First-principles data

| crystal | symmetry | system | method | remark | result | expt. |
|---|---|---|---|---|---|---|
| Al2AsInP2 | Cm, #8 | - | PBE+D3(BJ) | doubtful: it includes the strain energy of another functional's geometry | ΔEf -0.4 eV per atom | - |
| TaTe4W | P-6m2, #187 | Fe_W, 1 in 4 | r2SCAN+rVV10 | - | density of states within about 0.4 eV of the Fermi energy 0.455 states/eV per atom; spin polarization near the Fermi level 20.27 %; net magnetic moment of the simulation cell (spin only) 1.803 Bohr magnetons; largest atomic spin magnetic moment 2.694 Bohr magnetons | - |
| AsIn | - | (110)-oriented film, about 9 Å thick, with Sb for the outermost As | r2SCAN+D3(BJ) | - | E_vac − E_CBM 3.9 eV | - |
| FeLa4MnRu2Si4 | I-42m, #121 | - | GGA-PBEsol | - | calculated bandgap 0.0 eV | - |
| (110) ordered PbS0.25Se0.75 surface | P4/mmm, #123 | 6.0 Å film | GGA-PBE | - | E_vac − E_CBM 3.0 eV | - |
| ordered In0.125Ga0.375Al0.5P0.75As0.25 | Pm, #6 | - | PET-OMat-S+D3(BJ) (machine-learned potential) | - | modulus of rigidity (Hill average) 43.15 GPa; Young's modulus E in the Hill approximation 109.5 GPa; largest normal-mode wavenumber at the simulation cell's Brillouin-zone center 450.3 cm^-1; enthalpy of mixing ΔH_mix from the Pm end members Ga2Al2P3As and In2Al2P3As -2.827 meV atom⁻¹ | - |
| (11-20) PdSeTe surface | P3m1, #156 | 3.9 Å film | GGA-PBEsol | - | γ_surf 0.6 J m⁻² | - |
| ordered In0.25Ga0.75Te0.5Se0.5 | P3m1, #156 | Sn_Ga (next to 1 Ga and 3 Te), 1 in 12 | PBE+D3(BJ) | - | substitution energy E_sub 1.0 eV | - |
| (100) Mo5Ti surface | P2/m, #10 | 8.2 Å film | PET-OMat-S (machine-learned potential) | - | γ_surf 3.1 J m⁻² | - |
| (010) GeN2Zn surface | P21/c, #14 | 15.9 Å film | RPBE | doubtful: it includes the strain energy of another functional's geometry | γ_surf 1.2 J m⁻² | - |
| CoAlO3 | R-3 | (0001) surface, 8.6 Å film | DFT-LDA | - | γ_surf 1.9 J m⁻² | - |
| chalcopyrite CuInSe2 | I-42d | (110) surface, 6.1 Å film | PET-OMAD-S (machine-learned potential) | - | γ_surf 0.4 J m⁻² | - |
| ordered MgSn0.5Si0.5O3 | R3, #146 | - | MACE-MPA-0 (machine-learned potential) | - | volume per atom 10 Å³ per atom | - |
| Li2AgIn | F-43m | neutral In-on-Ag antisite, 32-atom cell, from the pure elements | PET-OMAD-S (machine-learned potential) | - | defect formation energy -0.2 eV | - |
| ordered CdGe0.5Si0.5O3 | R3, #146 | - | PBE+D3(BJ) | - | volume per atom 11 Å³ per atom | - |
| (11-20) ordered InP0.5As0.5 surface | R3m, #160 | 6.4 Å film | DFT-LDA | doubtful: it includes the strain energy of another functional's geometry | γ_surf 0.8 J m⁻² | - |
| ordered AlAs0.5P0.25Sb0.25 | Pm, #6 | - | PET-MAD-S 1.6 (machine-learned potential) | - | volume per atom 24 Å³ per atom | - |
| MnNiAs | F-43m | - | SevenNet-0 (machine-learned potential) | - | volume per atom 14 Å³ per atom | - |
| (001) C3Hf2Ta surface | Immm, #71 | 14.5 Å film | GGA-PBEsol | - | density of states within about 0.2 eV of the Fermi energy 0.314 states/eV per atom | - |
| Ni2Al5 | R-3m | - | MACE-MPA-0 (machine-learned potential) | - | ΔEf -0.3 eV per atom | - |
| chalcopyrite CuGaS2 | - | - | PET-MAD-S 1.6 (machine-learned potential) | - | volume per atom 19 Å³ per atom | volume = 18.75 Å³/atom (diffraction) |
| NbS2 | P63/mmc, #194 | atomically thin sheet, 5 layers | DFT-LDA | - | calculated bandgap 0.0 eV | bulk NbS2 (2H, P63/mmc): band gap = 0 eV (a metal, no gap) |
| (110) zinc-blende AsGa surface | - | 6.1 Å film | GGA-PBEsol | - | ionisation energy 5.0 eV | ionisation energy = 5.56 eV ((110) face) |
| Bi3SbAs2Se3Te6 | - | sheet | rVV10 | doubtful: it includes the strain energy of another functional's geometry | mixing enthalpy ΔH_mix with respect to BiSbSeTe2 and BiAsSeTe2 in the same 2D structure 6.915 meV atom⁻¹ | - |
| GePdPtSi | Pmn21, #31 | Ga_Ge, 25% Ga | GGA-PBEsol | - | density of states within about 0.4 eV of the Fermi energy 0.247 states/eV per atom | - |
| Hf2LaNaO6 | I-42m, #121 | - | r2SCAN meta-GGA | - | volume per atom 13 Å³ per atom | - |
| (11-20) InLiS2 surface | R3m, #160 | 5.6 Å film | GGA-PBEsol | - | E_vac − E_CBM 3.7 eV | - |
| SiSn | Pmma | (001) surface, 18.1 Å film, hydrogen-capped | GGA-PBE | - | E_vac − E_CBM 4.0 eV | - |
| gamma-BrCu | - | - | PET-OMAD-S (machine-learned potential) | - | volume per atom 22 Å³ per atom | volume = 23.09 Å³/atom (diffraction) |
| (100) AlGeNa surface | P4/nmm, #129 | 8.4 Å film | GGA-PBE | - | WF 3.3 eV | - |
| (001) MoPt surface | Pmma, #51 | 19.7 Å film | r2SCAN+rVV10 | doubtful: it includes the strain energy of another functional's geometry | γ_surf 2.7 J m⁻² | - |
| Co3Mn3Si2 | R-3m, #166 | - | SevenNet-0 (machine-learned potential) | - | elastic constant C44 52.99 GPa; Poisson's ratio (Voigt–Reuss–Hill average) 0.359 | - |